First-principles data

Crystal  Symmetry  Case  Functional  Remark  Result  experiment
Pd2In  Pnma  (001) surface, 8.2 Å film  HSE  -  density of states within about 0.2 eV of the Fermi level 0.286 states/eV per atom  -
HfCrP  Pnma, no. 62  -  PBEsol+SOC  -  net magnetic moment 0.3 μB per atom  -
wurtz-stannite Cu2CdSiS4  -  Zr substitutional on Cu, 25% Zr doping  PBEsol+SOC  doubtful  net spin moment of the cell 0.333 μB; largest spin moment on one atom 0.138 μB; largest orbital moment on one atom, in size 0.007 μB  -
LaCoO3 (lanthanum cobalt oxide)  Pnma, no. 62  (100) face, thickness t = 8.0 Å  GGA-PBEsol  doubtful  surface energy 1.2 J/m²  -
NbCr2W2  Cm, no. 8  -  HSE  doubtful: it includes the strain energy of another functional's geometry  formation energy 0.5 eV per atom  -
Mg3S2Se  Cc, no. 9  neutral Mg-site vacancy (site 3 of 3), supercell size: 48 atoms, reference: pure elements  HSE  -  formation energy 6.1 eV  -
La6AuAg2  P-3m1  (10-11) surface, 8.5 Å film  HSE  doubtful: it includes the strain energy of another functional's geometry  surface energy 0.8 J/m²  -
CoAl2S4  I41/amd, no. 141  -  HISS  not the ground state  calculated widest gap near the Fermi level 2.771 eV; calculated gap between filled and empty levels 2.771 eV; largest spin moment on one atom 2.615 μB  -
La10Ag8ZnCu  I4/mmm  -  r2SCAN+D3(BJ)  doubtful: it includes the strain energy of another functional's geometry  formation energy -0.2 eV per atom  -
MoSn4S10  C2/m, no. 12  -  r2SCAN+rVV10  -  calculated band gap 0.0 eV  -
BaCa4Zn  P4/mmm, no. 123  (110) face, thickness t = 5.4 Å  r²SCAN  -  mean distance to the nearest neighbour 3.467 Å; distance between the film's outermost nuclei 3.328 Å; shortest distance between two atoms 3.007 Å  -
Pt3S2TeSe3  -  two-dimensional crystal  GGA-PBEsol  -  energy of mixing from Pt3S2Se4 and Pt3S2Te4 as such sheets 5.771 meV/atom  -
CaLa2Si2  P4/mbm, no. 127  neutral Si-site vacancy, 30 atoms/cell  LDA  -  density of states within about 0.4 eV of the Fermi level 0.593 states/eV per atom  -
CaScB4  P6/mmm, no. 191  -  r²SCAN  -  density of states within about 0.2 eV of the Fermi level 0.194 states/eV per atom  -
Rb2KTa2NbO9  P3m1, no. 156  -  HSE  -  volume 13 Å³ per atom  -
Hf2Nb4C3  C2/m, no. 12  -  r²SCAN  -  formation energy -0.7 eV per atom  -
La2Pt2In  P4/mbm, no. 127  (100) face, thickness t = 3.9 Å  MS0  doubtful  work function 2.1 eV  -
InAl3P2As2  Pm, no. 6  neutral Al-site vacancy (site 2 of 3), supercell size: 32 atoms, reference: pure elements  GGA-PBEsol  -  formation energy 3.3 eV  -
Hf4C2SiGe  P-6m2  -  r²SCAN  -  density of states within about 0.4 eV of the Fermi level 0.343 states/eV per atom  -
SrPdSi3  I4mm, no. 107  -  GGA-PBEsol  -  elastic constant C33 156.8 GPa; elastic constant C44 59.72 GPa; Poisson's ratio (Hill average) 0.292; longitudinal speed of sound in a polycrystal 5.608 km/s; transverse speed of sound in a polycrystal 3.042 km/s; elastic Debye temperature 384.2 K  Debye temperature 359 K (polycrystal, calorimetric, low-temperature heat capacity)
MgScIrNi  F-43m, no. 216  -  vdW-DF3-opt2  -  density of states within about 0.2 eV of the Fermi level 0.380 states/eV per atom; mean Fermi velocity 4.209 10⁵ m/s  -
Ga5As3Sb2  I-4m2  -  HSE  -  formation energy -0.3 eV per atom  -
alpha-ZrSi  Pnma  (110) surface, 6.6 Å film  HSE03  -  work function 3.9 eV  -
spinel Sc2CdS4  -  -  r²SCAN  -  lattice constant a 10.79 Å  a = 10.726 Å (experimental value from ICSD)
KCoCl3  P63/mmc  -  HSE  doubtful: the run may have ended in a false, metastable or unconverged electronic or spin state  calculated band gap 3.1 eV  -
TiW3N4  Imm2, no. 44  (100) face, thickness t = 5.7 Å  HSE12s  -  calculated band gap 0.0 eV  -
MgGa5AlN2P5  P1  far pair  TM  -  calculated widest gap near the Fermi level 0.834 eV; calculated gap between filled and empty levels 0.000 eV  -
La2Ta2O5Se2  I4/mmm  (101) surface, 8.0 Å film  r²SCAN  doubtful: the gap is so narrow that the bands may be crossed or inverted  calculated smallest direct gap 0.117 eV  -
Ti2Co2Ni2GaAl  P-4m2, no. 115  -  r²SCAN  -  density of states within about 0.4 eV of the Fermi level 0.317 states/eV per atom; spin polarisation near the Fermi level 38.93 %; largest spin moment on one atom 1.413 μB  -
Ca2IrRhO6  C2/m, no. 12  -  r2SCAN-L  -  net magnetic moment 0.0 μB per atom  -
Pb8SSe3Te4  R-3m, no. 166  Cl substitutional on Se, 1 of 6 replaced  SevenNet-l3i5 (machine-learned potential)  -  substitution energy -0.6 eV  -
Sr2HfTe4  Pbam, no. 55  (100) face, thickness t = 8.2 Å  HSE  -  calculated smallest direct gap 1.688 eV  -